Computed values

Crystal, Space group, System, experimental value, Functional, Remark, Result
monoclinic Co5Na2O10, C2/m, (40-1) slab, -, r2SCAN+U+rVV10, -, surface energy 1.1 J/m²
rhombohedral CuK3S2, R-3c, -, -, r2SCAN+rVV10, -, net magnetic moment 0.0 μB per atom
orthorhombic Ge2SnTeZr2, Cmcm, -, -, r2SCAN meta-GGA, -, formation energy -0.6 eV per atom
orthorhombic BrGeP, Pnnm, -, -, HSE06 hybrid DFT, -, theoretical least direct gap 2.90 eV
tetragonal B9C3N8, P-4m2, -, -, r2SCAN meta-GGA, -, formation energy -1.0 eV per atom
tetragonal As4In12Mg5P20Si5Tl2, I-4, "neutral magnesium vacancy (V_{Mg}), magnesium chemical potential at its upper limit", -, r2SCAN meta-GGA, -, formation energy 4.0 eV
trigonal Hf2N3Y, P-3m1, -, -, GGA-PBEsol, -, volume 12 Å³ per atom
CeSn3O8, P2/c, (211) surface, -, r2SCAN meta-GGA, -, surface energy 1.2 J/m²
monoclinic CuO7S2, C2/c, -, -, r2SCAN+U+rVV10, the magnetic order is undecided, net magnetic moment 0.1 μB per atom
orthorhombic AlFeMn2, Imm2, (001) slab, -, r2SCAN meta-GGA, -, surface energy 2.0 J/m²
hexagonal ordered Cs0.5Na0.5C7Bi3, P6, -, -, r2SCAN+rVV10, -, shear modulus 36 GPa; Young's modulus 90 GPa
tetragonal ordered Hf0.5Zr0.5Fe2Si, P4/mmm, -, -, r2SCAN meta-GGA, -, density 9.01 g/cm³; energy above competing phases 223 meV/atom; cohesive energy 5.30 eV/atom
AsSeBr, P21/c, -, -, r2SCAN+rVV10, -, formation energy -0.3 eV per atom
cubic Co4MgZr, F-43m, (210) slab, -, r2SCAN meta-GGA, -, surface energy 2.2 J/m²
ThS, Fm-3m, -, -, r2SCAN+rVV10, -, surface energy of the lowest termination of the easiest face 1.17 J/m²; work function of the lowest termination of the easiest face 2.18 eV
Zn4Se3S, P-43m, -, -, DD-RSH-CAM, -, theoretical band gap by DD-RSH-CAM 3.14 eV
TlRuTeO6, P-31c, -, -, r2SCAN meta-GGA, -, density 6.07 g/cm³; energy above competing phases 24 meV/atom; cohesive energy 4.11 eV/atom
hexagonal AsAuCa, P6_3/mmc, -, -, r2SCAN meta-GGA, -, formation energy -1.0 eV per atom
NbVO4, P21/c, -, -, r2SCAN+U, -, shear modulus 102 GPa; Young's modulus 264 GPa
triclinic Bi3FeLa5Li3O24V4, P1, -, -, HSE06 hybrid DFT, -, formation energy -2.5 eV per atom
CdZn3S4, I-42m, -, "Cd0.25Zn0.75S (alloy, P63mc): band gap = 3.2 eV (film, optical absorption)", HSE06 hybrid DFT, -, theoretical band gap 3.0 eV
hexagonal C2Ge2V3, P6_3/mmc, spin-restricted, -, r2SCAN meta-GGA, -, density 6.42 g/cm³; cohesive energy 5.68 eV/atom; states at Fermi level 0.576 per eV per atom
TbAgSe2, Pnma, -, "TbAgSe2 (tetragonal, AgYbS2 type, I41md): density = 7.17 g/cm³ (X-ray)", r2SCAN meta-GGA, -, density 6.85 g/cm³; energy above competing phases 10 meV/atom
orthorhombic KO6W2, Cmmm, (010) slab, -, r2SCAN meta-GGA, -, work function 1.5 eV
cubic Cu6S2Se, Fd-3m, -, -, HSE06 hybrid DFT, -, theoretical least direct gap 0.31 eV
monoclinic Hf2Si3, P2/m, -, -, r2SCAN meta-GGA, -, theoretical band gap 0.0 eV
monoclinic AlNaNi2O6, Cc, -, -, r2SCAN+U+rVV10, -, density 3.92 g/cm³; energy above competing phases 21 meV/atom
Be4ZrN4, P2/c, -, -, HSE06 hybrid DFT, -, theoretical least direct gap 3.41 eV
Zr3Si2C2, P63/mmc, -, -, r2SCAN meta-GGA, -, net magnetic moment 0.0 μB per atom
H2SiCO, Cmc21, -, -, G0W0 with the Bethe-Salpeter equation (from r2SCAN), -, theoretical optical gap by G0W0 and the Bethe-Salpeter equation 6.89 eV; energy of the lowest direct exciton by G0W0 and the Bethe-Salpeter equation 6.89 eV; theoretical binding energy of the exciton that the optical gap counts 0.68 eV
HgCd2Te3, Cc, -, -, HSE06 hybrid DFT, -, theoretical least direct gap 1.01 eV
tetragonal Cs2F24K6Rb6Si4Te3, I4mm, -, -, r2SCAN meta-GGA, -, volume 22 Å³ per atom